Calculated properties

Al$_4$PAs$_2$Sb (No. 25) (+1.6% [100] uniaxial strain) was studied in GFN1-xTB (tight binding), where its volume equals 22.4 Å³/atom.
Within DFT (PBE), scandium gallium carbide (ScGa$_3$C$_3$) (No. 194) is found to have a volume of 12.3 Å³/atom.
Within PET-OMat-S (machine-learned potential), titanium niobium sulfide (TiNbS$_4$) (No. 65) is found to have a volume of 20.3 Å³/atom.
Within DFT (PBEsol), lead hafnium tin oxide (Pb$_2$HfSnO$_6$) (No. 87) (biaxial ε$_∥$ = +0.8%, (100) plane) is found to have a volume of 13.7 Å³/atom.
tungsten nitride (W$_5$N$_6$) (No. 193) was studied in MACE-MPA-0 (machine-learned potential), where its volume equals 10.3 Å³/atom.
antimony trisulfide (No. 166) (biaxial ε$_∥$ = -1%, (0001) plane) was studied in rVV10, where its volume equals 24.9 Å³/atom. Experiment gives unstrained Sb2S3 (Pnma) a volume of 24.37 Å³/atom (diffraction).
Within PBE+U, tin zirconium titanium oxide (Sn$_2$ZrTiO$_6$) (No. 225) is found to have a volume of 13.5 Å³/atom.
Within DFT (PBE), lanthanum indium aluminum antimonide (La$_2$InAl$_2$Sb) (No. 44) is found to have a volume of 27.3 Å³/atom.
the Pt-Al compound Pt$_2$Al$_3$ (No. 164) was studied in DFT (PBEsol), where its volume equals 15.9 Å³/atom.
Within CHGNet 0.3.0 (machine-learned potential), ordered SnS$_{0.5}$Se$_{0.5}$ (No. 25) (biaxial ε$_∥$ = +1%, (001) plane) is found to have a volume of 26.6 Å³/atom.
Within DFT (PBE), GaInPSb (No. 6) is found to have a volume of 28.2 Å³/atom.
Hf2CrMoN4 (P4mm) was studied in PET-OMat-S (machine-learned potential) (remark: not the ground state), where its volume equals 10.7 Å³/atom.
Within r²SCAN+D3(BJ), tin molybdenum sulfide (Sn$_3$MoS$_8$) (No. 187) is found to have a volume of 21.4 Å³/atom.
HfZr5Ti4Si6 (Amm2) (+3% biaxial strain in the (001) plane) was studied in PET-OMAD-S (machine-learned potential), where its volume equals 17.7 Å³/atom.
Within DFT-LDA, CuPt-ordered Ga$_{0.5}$Al$_{0.5}$As is found to have a volume of 22.6 Å³/atom.
Within DFT-LDA, indium scandium oxide (InScO$_3$) (No. 156) is found to have a volume of 11.4 Å³/atom.
Within rigid-ion Morse (force field), ordered Mg$_{0.4}$Zn$_{0.6}$O (No. 166) (+2% [11$\bar{2}$0] uniaxial strain) is found to have a volume of 9.3 Å³/atom.
Within PET-MAD-S 1.6 (machine-learned potential), sodium magnesium zinc arsenide (Na$_2$MgZnAs$_2$) (No. 115) (biaxial ε$_∥$ = +1%, (001) plane) is found to have a volume of 21.5 Å³/atom.
yttrium scandate (No. 155) was studied in DFT-LDA, where its volume equals 12.5 Å³/atom.
Within DFT (PBEsol), α-boron is found to have a volume of 7.1 Å³/atom. In the lab, B (R-3m) shows a volume of 7.32 Å³/atom (diffraction).
ordered NiGe$_{0.5}$Si$_{0.5}$ (No. 11) (biaxial ε$_∥$ = -2.4%, (001) plane) was studied in DFT (PBEsol), where its volume equals 12.2 Å³/atom.
double perovskite cesium silver antimony bromide was studied in DFT-LDA, where its volume equals 32.4 Å³/atom.
Within rev-vdW-DF2, BC8 germanium (biaxial ε$_∥$ = -1%, (111) plane) is found to have a volume of 22.2 Å³/atom. In the lab, unstrained Ge (Fd-3m) shows a volume of 22.63 Å³/atom (diffraction).
Within PET-OMat-S (machine-learned potential), ordered Hf$_{0.2}$Zr$_{0.8}$N (No. 166) (biaxial ε$_∥$ = -2%, (0001) plane) is found to have a volume of 11.8 Å³/atom.